Formula & Space group & Case & Method & Remark & Result & observed \\
\hline
PtCu3 & P63/mmc & - & r2SCAN & without LO-TO splitting & highest zone-center phonon frequency 239 cm-1 & - \\
tetragonal BaPbO$_3$ & - & - & optPBE-vdW & - & volume 16.5 Å³/atom & BaPbO3 (C2/m): volume 15.47 Å³/atom (diffraction) \\
SiGe$_5$Sb$_8$ & Cc & - & HSE06 & - & calculated band gap 0.00 eV & - \\
TiAg$_2$Zn & I4/mmm & - & HSE06 & doubtful: it includes the strain energy of another functional's geometry & formation energy 0.05 eV/atom & - \\
CoPt$_7$ & Fm$\bar{3}$m & - & r2SCAN & - & largest spin moment on one atom 2.363 μB & - \\
L12 TiPt$_3$ & - & lattice fixed to that of HfPt$_3$ & HSE06 & - & lowest optical phonon at the zone centre (negative if imaginary) 80.24 cm⁻¹ & - \\
TiRh2 & Cmmm & +1% biaxial strain in the (001) plane, other dimensions held & PET-OMAD-S (machine-learned potential) & - & lowest optical phonon at the zone centre (negative if imaginary) 103.4 cm⁻¹ & - \\
15R-SiC & R3m & P = 15 GPa & PBEsol & - & calculated smallest direct gap 3.163 eV & SiC (3C, F-43m) at ambient pressure: smallest direct gap 5.8 eV (X5v-X1c critical point transition, assigned with band calculation, reflectivity) \\
Ag$_2$CdSiSTe$_3$ & Cm & - & r²SCAN+SOC & doubtful & hole mass (harmonic mean over directions) 0.484 m_e & - \\
Ti$_3$N & R$\bar{3}$c & - & BLYP & - & volume 14.3 Å³/atom & - \\
LaRu$_2$SiAs & I4mm & - & PET-MAD-S 1.6 (machine-learned potential) & - & shear modulus (Hill average) 55.36 GPa; Young's modulus (Hill average) 140.9 GPa; elastic constant C11 200.9 GPa; elastic constant C12 82.17 GPa; elastic constant C13 71.99 GPa; elastic constant C33 115.7 GPa & - \\
PNO$_2$F$_6$ & C2/m & P = 3 GPa & r²SCAN+rVV10 & - & calculated band gap 4.42 eV & - \\
MgAs2 & Pna21 & - & r²SCAN+D3(BJ)-ATM & doubtful: it includes the strain energy of another functional's geometry & formation energy -0.37 eV/atom & - \\
ZnHgPb$_2$O$_6$ & R3 & - & PBEsol & - & formation energy -0.87 eV/atom & - \\
Cu2O & Pn-3m & -1.5% biaxial strain in the (111) plane & GLLB-SC & - & calculated band gap 1.04 eV & unstrained Cu2O (Pn-3m): band gap 2.2 eV (direct) \\
CrB-type HfAl & - & - & r²SCAN+rVV10 & - & formation energy -0.45 eV/atom & formation enthalpy -79.79 kJ/mol (direct synthesis calorimetry) \\
MgCdTe$_2$ & Pmn2$_1$ & - & rSCAN & - & formation energy -0.80 eV/atom & - \\
Hf$_4$GaPC$_2$ & P$\bar{6}$m2 & - & PBEsol & - & lowest optical phonon at the zone centre (negative if imaginary) 69.59 cm⁻¹ & - \\
YSc3In2N6 & P3m1 & - & LDA & - & mean electron effective mass 0.32 m_e & - \\
delta-Pd$_2$Al$_3$ & - & - & MACE-MPA-0 (machine-learned potential) & - & volume 16.2 Å³/atom & - \\
rhombohedral Se & R-3 & at 6 GPa & r²SCAN+D3(BJ) & - & volume 22.1 Å³/atom & Se (R-3) at ambient pressure: volume 27.51 Å³/atom (diffraction) \\
Sr3GaPO3 & P63/mmc & - & r2SCAN & - & calculated band gap 1.15 eV & - \\
VHf2S2Se4 & C2 & - & rVV10 & - & formation energy -1.15 eV/atom & - \\
Cd$_2$GaPN$_4$ & Pmn2$_1$ & - & PET-OMat-S (machine-learned potential) & - & shear modulus (Hill average) 69.18 GPa; Young's modulus (Hill average) 178.8 GPa; Poisson's ratio (Hill average) 0.292; longitudinal speed of sound in a polycrystal 6.159 km/s; transverse speed of sound in a polycrystal 3.336 km/s; elastic Debye temperature 474.5 K & - \\
Cs3TeO4F & P-43m & -1.5% biaxial strain in the (111) plane & HSEsol+SOC & - & calculated band gap 4.96 eV & - \\
RbCdBiI$_6$ & P312 & - & SCAN+rVV10 & - & calculated smallest direct gap 2.911 eV & - \\
TiGeO$_4$ & I$\bar{4}$m2 & -2.4% biaxial strain parallel to (001) & PBEsol & doubtful & mean electron effective mass 1.06 m_e & - \\
Al$_2$PAs & P$\bar{4}$m2 & -2.4% uniaxial strain parallel to [001] & GFN1-xTB (tight binding) & - & energy relative to the unstrained cell 2.217 meV/atom; uniaxial stress, positive in tension -1.335 GPa & - \\
CdZn$_3$Se$_3$Te & R3m & - & PBEsol+U & - & mean electron effective mass 0.10 m_e & - \\
HfV$_4$Se$_{10}$ & P$\bar{3}$m1 & - & r²SCAN+rVV10 & - & net magnetic moment 0.29 μB/atom & - \\
CrB-type NiB & - & [100], [010] shear strain component = +6.75% & PBEsol & - & density of states within about 0.2 eV of the Fermi level 0.294 states/eV per atom; mean Fermi velocity 4.557 10⁵ m/s; energy relative to the unstrained cell 15.62 meV/atom; shear stress 9.468 GPa & - \\
YCuGa$_5$ & P4/mmm & - & HSE06 & - & bulk modulus 74 GPa & - \\